Within DFT (PBEsol), rhombohedral ScZnAlO4 (R3m, No. 160) (+1% equibiaxial strain in (0001)) is found to have a mean atomic volume of 11 Å³ per atom. Within CHGNet 0.3.0 (machine-learned potential), Ga2Al2N3As (P3m1) (remark: doubtful: it relaxed to a cell whose proportions differ from the given one's by over 8%) is found to have a mean atomic volume of 13 Å³ per atom. Within DFT (PBE), trigonal RuZrMo4N6 (P3m1, No. 156) (+2% strain along [1-100], no Poisson relaxation) is found to have an average DOS within approximately ±0.4 eV of the Fermi level of 0.559 states/eV per atom, a strain energy of 5.240 meV per atom and a uniaxial stress (tension positive) of 8.307 GPa. tetragonal Pb2SnTiO6 (P4mm, No. 99) (-3% equibiaxial strain in (001)) was studied in PET-OMat-S (machine-learned potential), where its strain energy equals 0.906 meV per atom and its mean biaxial stress (tension positive) equals -0.287 GPa. GaBP2 (I212121) was studied in WC, where its electron effective mass m* equals 0.28 m_0. Within DFT (PBEsol), rhombohedral ScInN2 (R-3m, No. 166) (-1.2% equibiaxial strain in (0001)) is found to have a theoretical band gap of 1.7 eV. Within r2SCAN meta-GGA, W6Mo (R-3) (+3% biaxial strain in the (0001) plane) (remark: doubtful) is found to have an average DOS within approximately ±0.2 eV of the Fermi level of 0.393 states/eV per atom. monoclinic Ga2TeSe (Cm, No. 8) was studied in DFT-LDA, where its theoretical band gap equals 0.3 eV. In experiments on GaTe0.5Se0.5 (alloy, monoclinic, C2/m), the band gap is 1.8 eV (nanostructure, photoluminescence). trigonal Sn4S5Se3 (P3m1, No. 156) was studied in PBE+D3(BJ), where its theoretical band gap equals 0.6 eV. When SnS1.25Se0.75 (alloy, P-3m1) is measured, the optical gap is 1.71 eV (300 K, piezoreflectance). BiAgO2 (P63/mmc) was studied in r2SCAN meta-GGA, where its relative permittivity ε_r (electronic contribution, averaged over directions) equals 5.995 and its n_avg (long-wavelength limit, mean over directions) equals 2.448. CuSnO3 (C2/m) was studied in SevenNet-l3i5 (machine-learned potential), where its ΔH_f equals -1.1 eV atom⁻¹. Within DFT-LDA, hexagonal InGaO3 (P63/mmc) (-1.5% biaxial strain in the (11-20) plane) is found to have a (11-20) out-of-plane strain of 1.647 %.